{"compound": "CaMg2As2", "space_group": "P-3m1", "system": "+1.6% biaxial strain in the (0001) plane", "method": "GW (G₀W₀@PBE)", "computed E_g^dir [eV]": 2.082}
{"compound": "ordered Mg0.25Cd0.25Zn0.5O", "space_group": "Amm2", "method": "r²SCAN+D3(BJ)", "computed E_g^dir [eV]": 1.161}
{"compound": "defect chalcopyrite CdGa2Te4", "space_group": "I-4", "method": "PBE0", "computed E_g^dir [eV]": 2.401}
{"compound": "orthorhombic GeS", "space_group": "Pnma", "experiment": "smallest direct gap = 1.6 eV (single crystal, room-temperature absorption)", "method": "HSE06@PBE", "computed E_g^dir [eV]": 1.996}
{"compound": "ordered Ge0.25Si0.75C", "space_group": "P3m1", "method": "HSE06@PBE", "computed E_g^dir [eV]": 3.652}
{"compound": "YTlO3", "space_group": "R32", "method": "r²SCAN+D3(BJ)", "computed E_g^dir [eV]": 1.779}
{"compound": "GePSe3", "space_group": "P21/c", "method": "HSE06@PBE", "computed E_g^dir [eV]": 2.252}
{"compound": "NaNbO3", "space_group": "Amm2", "experiment": "NaNbO3 (Pbcm): smallest direct gap = 4.45 eV (295 K, spectroscopic ellipsometry)", "method": "GW (G₀W₀@LDA)", "computed E_g^dir [eV]": 4.556}
{"compound": "carbon", "space_group": "Fd-3m", "experiment": "smallest direct gap = 7.4 eV (diamond, single crystal, 300 K, type IIa, optical)", "method": "HSE03", "computed E_g^dir [eV]": 6.769}
{"compound": "Al4P3Sb", "space_group": "Cm", "system": "+2.4% shear strain between [010] and [001]", "method": "HSE06@PBE", "computed E_g^dir [eV]": 1.379}
{"compound": "InGaAlN3", "space_group": "P3m1", "system": "at 3 GPa", "method": "SCAN", "computed E_g^dir [eV]": 1.146}
{"compound": "ordered LiTa0.5Nb0.5Se3", "space_group": "R3", "method": "LAK", "computed E_g^dir [eV]": 0.695}
{"compound": "SnSeS", "space_group": "P-3m1", "method": "PBE0@PBE", "computed E_g^dir [eV]": 2.266}
{"compound": "CsBiF4", "space_group": "R-3m", "method": "DFT-LDA", "computed E_g^dir [eV]": 4.557}
{"compound": "Li8HfO6", "space_group": "R-3", "system": "+3% biaxial strain in the (0001) plane", "method": "HSEsol", "computed E_g^dir [eV]": 6.910}
{"compound": "rock-salt PbTe", "space_group": "Fm-3m", "experiment": "smallest direct gap = 0.32 eV (rocksalt, 300 K)", "method": "hybrid DFT (HSE06)", "computed E_g^dir [eV]": 1.012}